Computed values

When Ni4AlGe3 (space group R3) is calculated with r²SCAN, the total magnetic moment per atom is 0.00 Bohr magnetons per atom. When Al8SbAs7 (space group F-43m) is calculated with r2SCANh, the total magnetic moment per atom is 0.00 Bohr magnetons per atom. We ran r²SCAN on 6H-barium ruthenate (space group P6_3/mmc) and found that its total magnetic moment per atom is 0.40 Bohr magnetons per atom. Experimentally, BaRuO3 (3C cubic perovskite, Pm-3m) has a saturation moment per atom of 0.16 μB. We ran r²SCAN on Rh2FeAl (space group Fm-3m) and found that its total magnetic moment per atom is 1.13 Bohr magnetons per atom. We ran r2SCAN+rVV10 on Be2Si2Bi3P (space group C2) and found that its total magnetic moment per atom is 0.00 Bohr magnetons per atom. When KLiSn (space group Cmcm) is calculated with r²SCAN, the total magnetic moment per atom is 0.00 Bohr magnetons per atom. When CaB2C6 (space group Amm2) is calculated with r2SCAN+rVV10, the total magnetic moment per atom is 0.00 Bohr magnetons per atom. We ran r2SCAN+U on SnVO4 (space group Cmmm) and found that its total magnetic moment per atom is 0.17 Bohr magnetons per atom.